At the DFT (PBEsol) level, ilmenite FeO$_{3}$Ti (R$\bar{3}$) shows a unit-cell parameter a of 5.020 Å and a lattice constant c of 13.860 Å. In the lab, it shows a = 5.088, c = 14.073 Å (ilmenite, 298 K).

According to r2SCAN+D4, K2ZnSn2Se6 (P4/ncc) has a unit-cell parameter a of 8.199 Å and a lattice constant c of 19.623 Å. Measurements on it find a = 8.151, c = 19.57 Å (293 K, diffraction).